Compound & Symmetry & Case & expt. & Method & Remark & Result \\
\hline
Co2AsI & - & sheet & - & DFT-PBEsol & - & mean distance to the nearest neighbour 2.316 Å; height between the outermost atoms 2.897 Å; lattice constant a 3.733 Å; mean distance from the Co site to its 8 nearest neighbours 2.503 Å \\
Ba2SnTiO6 & Amm2 & - & - & DFT-PBEsol & - & volume 14 Å³ per atom \\
beta-LiAl & - & +0.75% biaxial strain in the (001) plane & - & DFT-PBEsol & - & lowest optical phonon at the zone centre (negative if imaginary) 267.9 cm⁻¹ \\
Al4PSbAs2 & #82 & +2.4% biaxial strain in the (001) plane & - & DFT-PBEsol & doubtful & mean electronic relative permittivity 10.29; long-wavelength refractive index (mean over directions) 3.207 \\
MoSeTe & #187 & +3.6% biaxial strain in the (0001) plane & - & DFT (LDA) & - & energy relative to the unstrained cell 31.42 meV/atom; mean in-plane stress, positive in tension 6.379 GPa \\
Ga7Te10 & #155 & -1.2% uniaxial strain along [1-100] & unstrained Ga7Te10 (R32): volume = 31.10 Å³/atom (diffraction) & MACE-MPA-0 (machine-learned potential) & - & volume 33 Å³ per atom \\
ordered Ge0.75Si0.25 & #12 & - & - & PET-MAD-S 1.6 (machine-learned potential) & - & volume 22 Å³ per atom \\
KHV2O6 & R3 & on the lattice of AgHV2O6 & - & DFT-PBEsol & - & calculated band gap 2.3 eV \\